Ta3NbV4O20 (Pm); DFT (r2SCAN); ΔH_f -2.81 eV atom⁻¹
strontium manganese trioxide (211) surface (Pm-3m); DFT (r2SCAN); surface energy 1.32 J m-2
Ba2Ni2Si (R-3m); r2SCAN+rVV10; ΔH_f -0.34 eV atom⁻¹
Ni5B2 (C2/c); DFT (r2SCAN); bulk modulus K 249 GPa
AlCo3Lu2 (0001) surface (R-3m); DFT (r2SCAN); work function φ 3.12 eV
dinickel boride (I4/mcm); DFT-PBEsol; computed electronic band gap 0.00 eV [lab value: band gap 0 eV (metallic, no gap)]
ordered Zr0.75Ti0.25O2 (P-1); hybrid DFT (HSE06); V/N 11.3 Å3/atom
AlCo4Fe3 (P4/mmm); DFT (r2SCAN); V/N 11.4 Å3/atom
Ba2Ni3 (P-3m1); rev-vdW-DF2; net magnetic moment μ 0.00 μ_B/atom
Ni2Fe3 (P4/mmm); DFT (r2SCAN); net magnetic moment μ 1.95 μ_B/atom [lab value: Fe0.6Ni0.4 (alloy, Fm-3m): saturation moment per atom 1.673 μB (5 K, SQUID magnetometry)]
SnTl2Cl4F2 (101) surface (I4/mmm); r2SCAN+rVV10; ionisation energy I at the semilocal level 7.85 eV; electron affinity at the semilocal level 3.89 eV
Zr9Mo4Fe (P63/mmc); DFT (r2SCAN); ΔH_f -0.04 eV atom⁻¹